Task: estimate the r²SCAN result for AlB2As3 [P-6m2] (at 4 GPa).
Answer: calculated VBM–CBM gap 0.0 eV

Q: What does r²SCAN give for FeTi2P2Cl2 [Cm] (remark: doubtful: it includes the strain energy of another functional's geometry)?
A: The enthalpy of formation is -0.9 eV/atom.

Q: What does DFT-LDA give for Mg2CdZnO4 [P3m1] (at 6 GPa) (remark: doubtful)?
A: The average ε∞ is 4.169.

Q: What does SevenNet-0 (machine-learned potential) give for CaAgGaSb2 [P3m1] ((10-10) in-plane biaxial strain of +0.5%)?
A: The volume per atom is 28 Å^3/atom.

Q: What does GGA-PBE give for TiMo2NiSi4 [Pm] (uniaxial strain ε = -3% along [100])?
A: The volume per atom is 14 Å^3/atom.

Task: estimate the EAM (force field) result for AgCu2Al2 [R3m] (remark: without LO-TO splitting).
Answer: highest phonon wavenumber at q = 0 (without LO–TO splitting) 275 cm^-1

Task: estimate the GGA-PBE result for PbAl2TiO6 [R32].
Answer: volume per atom 11 Å^3/atom

Task: estimate the MACE-MPA-0 (machine-learned potential) result for Hf2Zr3S10 [I4/mmm] (remark: without LO-TO splitting).
Answer: highest phonon wavenumber at q = 0 (without LO–TO splitting) 289 cm^-1

Task: estimate the PET-OMat-S (machine-learned potential) result for CoNiGeSi [P2_1].
Answer: bulk modulus B 170 GPa

Q: What does MACE-MPA-0 (machine-learned potential) give for SnSi4C5 [I-4m2] (applied [100]–[001] shear of +1.8%)?
A: The strain energy per atom is 1.843 meV/atom and the shear stress σs is 2.846 GPa.

Q: What does SevenNet-0 (machine-learned potential) give for Sr2FeTaO6 [P4/mmm]?
A: The elastic constant C44 is 70.51 GPa, the Voigt-Reuss-Hill Poisson ratio ν_VRH is 0.264, the longitudinal wave velocity of the polycrystalline aggregate is 6.318 km s⁻¹, the polycrystalline transverse sound velocity is 3.579 km s⁻¹ and the elastic Debye temperature θD is 502.8 K.

Task: estimate the SevenNet-l3i5 (machine-learned potential) result for In4SbN3 [P-43m].
Answer: modulus of rigidity (Hill average) 23.62 GPa, Hill-averaged Young's modulus 65.13 GPa, elastic constant C11 113.2 GPa, elastic constant C12 77.69 GPa, elastic constant C44 28.59 GPa and Voigt-Reuss-Hill Poisson ratio ν_VRH 0.379

Q: What does GGA-PBE give for BaCaHf2O6 [P4/mmm]?
A: The conduction-band effective mass is 0.49 m_e.

Q: What does GGA-PBE give for a 2D sheet of ZrTiP2Cl2 (+1% in-plane biaxial strain)?
A: The mean distance to the closest neighbouring atom is 2.528 angstrom, the out-of-plane distance between the outermost atoms is 5.385 angstrom, the shortest bond length from Ti to its first coordination sphere is 2.483 angstrom and the longest center-to-vertex distance in the Ti coordination polyhedron is 2.553 angstrom.

Task: estimate the PBE+U result for GdIr4Sn6 [I-42m].
Answer: volume per atom 22 Å^3/atom

Task: estimate the r²SCAN result for MgLi2P [Pnma].
Answer: enthalpy of formation -0.5 eV/atom

Q: What does r²SCAN give for Ge2SnN4 [Pm]?
A: The conduction-band effective mass is 0.20 m_e.

Q: What does rSCAN give for chalcopyrite ZnSnAs2 [I-42d]?
A: The calculated smallest valence-to-conduction band gap at the same k-point is 0.334 eV.
As measured, ZnSnAs2 (I-42d) has a band gap of 0.67 eV.

Task: estimate the EAM (force field) result for Fe6CoNi [Amm2].
Answer: modulus of rigidity (Hill average) 69.23 GPa, Hill-averaged Young's modulus 182.7 GPa, Voigt-Reuss-Hill Poisson ratio ν_VRH 0.320, longitudinal wave velocity of the polycrystalline aggregate 5.675 km s⁻¹, polycrystalline transverse sound velocity 2.922 km s⁻¹ and elastic Debye temperature θD 430.5 K

Task: estimate the PBE+U result for RbAlVO4 [Cm].
Answer: magnetization M 0.0 Bohr magnetons per atom

Q: What does MACE-MPA-0 (machine-learned potential) give for LiLaAu4Ge4 [P4mm]?
A: The softest optical mode frequency at q = 0 (negative if unstable) is 14.59 cm^-1.

Q: What does DFT-LDA give for MgZn5O6 [P31m] (-1% biaxial strain in the (10-10) plane)?
A: The volume per atom is 11 Å^3/atom.

Task: estimate the CHGNet 0.3.0 (machine-learned potential) result for Nb2VN3 [Cm] (+1% uniaxial strain along [001]).
Answer: strain energy per atom 0.449 meV/atom and σ (uniaxial, tension positive) 1.321 GPa

Task: estimate the r²SCAN result for BaFe2P2 [I4/mmm] (at 10 GPa).
Answer: volume per atom 16 Å^3/atom
Measurements on BaFe2P2 (I4/mmm) at ambient pressure find a volume of 18.35 Å³/atom (diffraction).

Q: What does PET-OMAD-S (machine-learned potential) give for CdSbScS4 [I-4]?
A: The volume per atom is 26 Å^3/atom.

Q: What does GGA-PBEsol give for KYHf2O6 [P4/mmm]?
A: The enthalpy of formation is -3.3 eV/atom.

Q: What does LAK give for TiWPS [P-6m2]?
A: The near-Fermi-level density of states (DOS, window half-width ≈ 0.2 eV) is 0.588 states/eV per atom.

Task: estimate the GGA-PBEsol result for Co2Pt3Si10 [I4/mmm] (at 6 GPa).
Answer: near-Fermi-level density of states (DOS, window half-width ≈ 0.4 eV) 0.172 states/eV per atom

Task: estimate the GGA-PBE result for Ni2In-type MnNiGe (uniaxial strain ε = -3% along [1-100]).
Answer: mean lateral strain ε_lat 0.845 %

Q: What does MS2 give for AgCu2In [F-43m] (at 6 GPa)?
A: The near-Fermi-level density of states (DOS, window half-width ≈ 0.2 eV) is 0.256 states/eV per atom and the Fermi-surface average of vF is 13.11 10⁵ m/s.

Q: What does r²SCAN give for spinel CdIn2O4?
A: The volume per atom is 14 Å^3/atom.
In the lab, CdIn2O4 (Fd-3m) shows a volume of 13.75 Å³/atom (diffraction).

Task: estimate the rSCAN result for HfCoGa [P-62m] ((10-10) in-plane biaxial strain of -4.5%).
Answer: near-Fermi-level density of states (DOS, window half-width ≈ 0.2 eV) 0.642 states/eV per atom